DFT results

In experiments on KF (Fm-3m), the bulk modulus is 30.5 GPa. PBE predicts that rock salt KF has a compression modulus of 30 GPa.

In experiments on Ag (Fm-3m) at ambient pressure, the bulk modulus is 103.6 GPa (single crystal, from (C11+2C12)/3, ultrasonic). PBEsol gives Ag (at p = 3 GPa) a compression modulus of 138 GPa.

In the lab, ZnTe (F-43m) shows a bulk modulus of 51 GPa. PBEsol predicts that ZnTe (space group R3m) has a compression modulus of 51 GPa.

PBEsol gives delta′-LiAl3 (space group Pm-3m) a compression modulus of 68 GPa.